First-principles data

| formula | symmetry | functional | cell volume per atom [A^3/atom] | lab value |
|---|---|---|---|---|
| cubic IrLaSi | P2<sub>1</sub>3 | DFT-r2SCAN | 22.0 | volume = 21.47 Å³/atom (diffraction) |